cubic AlAsS (P2$_{1}$3) by DFT-HSE06 -> calculated band gap 1.97 eV
monoclinic Cu$_{2}$CdSnSe$_{2}$S$_{2}$ (C2) by DFT-HSE06 -> calculated band gap 0.86 eV
Lu2IBr5 (Fdd2) by DFT-HSE06 -> calculated band gap 4.81 eV
tetragonal LiHg$_{2}$GaS$_{4}$ (I$\bar{4}$2m) by HSE06+D3 -> calculated band gap 2.09 eV
monoclinic TiSe$_{5}$ (P2$_{1}$/m) by r2SCAN+D4 -> calculated band gap 0.00 eV
2H-vanadium(IV) telluride by DFT-HSE06 -> calculated band gap 0.50 eV
Cu3VO4 (I-42m) by DFT-HSE06 -> calculated band gap 1.81 eV; vs lab value: optical gap = 1.17 eV (roughly, at an unstated temperature, by diffuse reflectance, on a powder)
rhombohedral InIrS$_{3}$ (R$\bar{3}$) by DFT-HSE06 -> calculated band gap 1.81 eV
monoclinic Pb$_{2}$BiSn$_{2}$PTe$_{4}$ (Cm) by DFT-HSE06 (remark: without spin-orbit coupling) -> calculated band gap 0.45 eV
tetragonal Ba$_{3}$LaLu$_{2}$ScO$_{9}$ (I4mm) by DFT-HSE06 -> calculated band gap 3.85 eV
triclinic Bi$_{7}$TaO$_{16}$ (P$\bar{1}$) by DFT-r2SCAN -> calculated band gap 1.65 eV
orthorhombic TlTaSe$_{3}$ (Pnma) by DFT-HSE06 -> calculated band gap 0.63 eV
monoclinic Pt$_{3}$GeO$_{8}$ (P2/m) by DFT-HSE06 -> calculated band gap 1.68 eV
Ca4Nb2O9 (P3c1) by DFT-HSE06 -> calculated band gap 5.01 eV
tetragonal TlInSe2 (I4/mcm) by DFT-HSE06 -> calculated band gap 1.10 eV; vs lab value: band gap = 1.2 eV (indirect)
tetragonal Ba$_{2}$CaSb$_{2}$ (I$\bar{4}$2d) by DFT-HSE06 -> calculated band gap 0.74 eV